crystal  symmetry  case  theory  remark  result  observed
tetragonal Cu₂RhIrMo₄  #123  (001)-plane biaxial strain: -4.5%  PET-MAD-S 1.6 (machine-learned potential)  -  volume 13.4 Å³ per atom  -
tetragonal Pd₁₂MnHf₃  #123  -  HISS  -  computed band gap 0.00 eV  -
cinnabar-type HgSe  P3221  +1.2% shear strain between [11-20] and [1-100]  rev-vdW-DF2  -  onset of strong absorption (10 per μm) 1.745 eV; reflectance at 589 nm 49.10 %; refractive index at 589 nm 4.894; extinction coefficient at 589 nm 1.929; refractive index at 193 nm 1.189; extinction coefficient at 193 nm 1.520  unstrained HgSe (F-43m): refractive index 3.46 (at 589 nm)
Gd2S3-type yttrium sesquioxide  #62  -3% [010] uniaxial strain  r²SCAN  -  volume 12.6 Å³ per atom  unstrained Y2O3 (Ia-3): volume 14.90 Å³/atom (295 K, diffraction)
monoclinic NiCoRu₆Mo₄  #8  -0.75% [001] uniaxial strain  HISS  -  computed band gap 0.00 eV  -
monoclinic CdLa₂Si₂  #12  -  PET-OMAD-S (machine-learned potential)  -  volume 23.9 Å³ per atom  -
tetragonal strontium nickel tungstate  -  uniaxial [001] strain of +2%, laterally clamped  HSEsol  -  largest spin moment on one atom 1.733 μB  unstrained Sr2NiWO6 (tetragonal B-site ordered double perovskite, I4/m): ordered moment 1.9 μB (for Ni, 1.5 K, neutron powder diffraction)
trigonal V₂Ti₂SSe₇  #156  -  r2SCAN+D3(BJ)  -  lattice constant a 3.388 Å; lattice constant c 25.25 Å; density 5.175 g/cm³; mean distance to the nearest neighbour 2.507 Å  -
NpH2  Fm-3m  -  r²SCAN  not the ground state  volume 11.9 Å³ per atom  -
Li2N2C2SO  Pm  -  rev-vdW-DF2  -  density 1.575 g/cm³; mean distance to the nearest neighbour 1.451 Å; lattice constant a 4.027 Å; lattice constant b 5.855 Å; lattice constant c 5.310 Å; β of the conventional cell 106.3 °  -
RuPdP  F-43m  -  WC  doubtful: it includes the strain energy of another functional's geometry  formation energy -0.48 eV per atom  -
tetragonal Al₂NiFe  #123  -  EAM (force field)  -  elastic constant C44 65.63 GPa; Poisson's ratio (Hill average) 0.329; longitudinal speed of sound in a polycrystal 5.081 km/s; transverse speed of sound in a polycrystal 2.563 km/s; elastic Debye temperature 360.8 K  -
tetragonal Pd₂FeTi  #139  -  r2SCAN-L  -  density of states within about 0.2 eV of the Fermi level 0.666 states/eV per atom; mean Fermi velocity 3.766 10⁵ m/s; spin polarisation near the Fermi level -40.53 %; largest spin moment on one atom 2.769 μB  -
trigonal FeMn₂Ba₃O₉  #156  -  MACE-MPA-0 (machine-learned potential)  doubtful  shear modulus (Hill average) 70.19 GPa; Young's modulus (Hill average) 174.8 GPa; elastic constant C11 217.4 GPa; elastic constant C12 68.61 GPa; elastic constant C13 56.48 GPa; elastic constant C33 231.7 GPa  -
cubic AlCo₇  #225  (001)-plane biaxial strain: +1.6%  LDA  -  density of states within about 0.2 eV of the Fermi level 1.485 states/eV per atom; spin polarisation near the Fermi level -59.54 %; largest spin moment on one atom 1.408 μB  -
cubic SnS₂ (stannic sulfide)  #227  pressurized to 3 GPa  PBEsol+D3(BJ)  -  hole mass (harmonic mean over directions) 0.637 m_e  -
Y2MnIr4As3  P-4m2  -  r²SCAN  not the ground state  computed band gap 0.00 eV  -
monoclinic Al₂InGaN₄  #12  -1.5% [001] uniaxial strain  GGA-PBEsol  -  volume 9.6 Å³ per atom  -
orthorhombic LuSiNO₂  #74  -  HSE06  -  computed band gap 3.68 eV  -
AcLaTl2Te3Se  C2/m  -  HSE06  -  electron effective mass 0.65 electron masses  -
CrB-type niobium monoboride  -  -  PET-OMAD-S (machine-learned potential)  -  volume 11.2 Å³ per atom  volume 11.39 Å³/atom (diffraction)
triclinic Cu₃Au₃P₂S₈  #1  -  PET-OMat-S (machine-learned potential)  -  lowest optical phonon at the zone centre (negative if imaginary) 27.19 cm⁻¹  -
tetragonal Co₆VGe  #123  -  optB86b-vdW+SOC  -  density of states within about 0.2 eV of the Fermi level 1.236 states/eV per atom; largest spin moment on one atom 1.433 μB; largest orbital moment on one atom, in size 0.115 μB  -
monoclinic Mn₂SiGe  #4  -  HISS  -  computed band gap 0.00 eV  -
orthorhombic Hg₃CdSe₃Te  #38  -  r²SCAN  -  volume 30.9 Å³ per atom  -
monoclinic Zn₄Cu₄ScYSr₂  #12  -  GGA-PBEsol  -  elastic Debye temperature 219.7 K  -
Pb3Zn3Se5Te  P3m1  -  HSE06  -  formation energy -0.55 eV per atom  -
rhombohedral Be₃Cd₄S₆Se  #160  -  GGA-PBEsol  -  electron effective mass 0.20 electron masses  -
2H-MoSSe  P63mc  -  SCAN+rVV10  -  formation energy -0.58 eV per atom  -
tetragonal Sn₂Au₃Co₃  #115  -  MACE-MPA-0 (machine-learned potential)  -  formation energy 0.13 eV per atom  -
tetragonal PSO  #139  -  LDA  -  volume 13.0 Å³ per atom  -
AgCuPS4  I-4  +1.5% biaxial strain in the (001) plane  GGA-PBEsol  doubtful: the average over energy may be far from the value at the Fermi level itself, and can even change the other way  density of states within about 0.2 eV of the Fermi level 0.617 states/eV per atom  -